CuPt-ordered GaP<sub>0.5</sub>As<sub>0.5</sub> (space group R3m) was studied in GGA-PBE, where its theoretical largest energy gap near the Fermi level equals 0.971 eV and its theoretical HOMO-LUMO energy gap ΔE<sub>HL</sub> equals 0.971 eV. When GaP0.5As0.5 (alloy, F-43m) is measured, the band gap is 2.0 eV (300 K).
The (010) facet of InPb (space group C2/m) (thickness t = 13.7 Å) was studied in WC, where its DOS near E<sub>F</sub> (about ±0.2 eV) equals 0.527 states/eV per atom.
CoCuAl<sub>2</sub> (space group Cmme) was studied in MACE-MPA-0 (machine-learned potential), where its G<sub>VRH</sub> equals 81.86 GPa and its Young's modulus E in the Hill approximation equals 208.4 GPa.
Within HSEsol, TiSiO<sub>4</sub> (space group Cmmm) is found to have a theoretical direct gap E<sub>g</sub>,dir of 2.593 eV.
The (101) surface of Ni2B (space group I4/mcm) (4.9 Å film) was studied in GGA-PBE, where its work function Φ equals 4.94 eV.
The (001) surface of α-Sn (space group Fd-3m) (10.0 Å film, hydrogen-capped) was studied in GGA-PBE, where its distance between the slab's top and bottom atomic planes, not counting H equals 8.149 Å and its smallest separation between two non-hydrogen atoms equals 2.845 Å.
A substitutional Fe impurity at the Co site (FeCo) in CoNiCu (space group P3m1) (25% Fe substitution) was studied in GGA-PBE, where its length of lattice vector a equals 2.509 Å, its length of lattice vector c equals 6.227 Å, its doped-site bond distance d<sub>avg</sub>, averaged over the 12 nearest neighbours equals 2.517 Å and its ΔV/V (per-atom volumes) equals 0.794 %.
Within MACE-MPA-0+D3(BJ) (machine-learned potential), a substitutional In impurity at the Sn site (InSn) (site 2 of 2) in TiSn<sub>3</sub>Se<sub>8</sub> (space group P-3m1) (site fraction 1/9) is found to have a substitution energy of 0.22 eV.
Within GGA-PBEsol, a substitutional Ag impurity at the Rh site (AgRh) in Ti<sub>2</sub>Rh (space group I4/mcm) (12.5% Ag substitution) is found to have a DOS near E<sub>F</sub> (about ±0.4 eV) of 1.519 states/eV per atom.
The (110) facet of 3C-SiC (H-passivated thin film, t = 7.7 Å) was studied in GGA-PBEsol, where its theoretical VBM–CBM gap equals 1.95 eV. In experiments on bulk SiC (3C, F-43m), the band gap is 2.2 eV (bulk).
Within r²SCAN, the neutral Cu self-interstitial (Cu<sub>i</sub>) in SrCuSb (space group P6<sub>3</sub>/mmc) (24-atom supercell, referenced to the pure elements) (remark: doubtful: it includes the strain energy of another functional's geometry) is found to have a formation energy E<sub>f</sub> of 2.05 eV.
The (100) facet of SrPd<sub>2</sub>As<sub>2</sub> (space group P4/nmm) (thickness t = 6.6 Å) was studied in GGA-PBEsol, where its surface energy σ equals 0.91 J/m^2.
Within LDA, LiSbTe<sub>2</sub> (space group P-42<sub>1</sub>m) is found to have a theoretical HOMO-LUMO energy gap ΔE<sub>HL</sub> of 0.000 eV.
The (010) facet of PdNiGe<sub>2</sub> (space group Pmc2<sub>1</sub>) (thickness t = 18.0 Å) was studied in GGA-PBE, where its work function Φ equals 4.06 eV.
Neutral Sc on the Y site (ScY) in Sc<sub>2</sub>YN<sub>3</sub> (space group P-3m1) (24-atom supercell, referenced to the pure elements) was studied in PET-MAD-S 1.6 (machine-learned potential), where its formation energy E<sub>f</sub> equals -0.49 eV.
Within GGA-PBEsol, the (100) facet of TiNiSi<sub>2</sub> (space group Pmn2<sub>1</sub>) (thickness t = 3.8 Å) is found to have a work function Φ of 4.56 eV.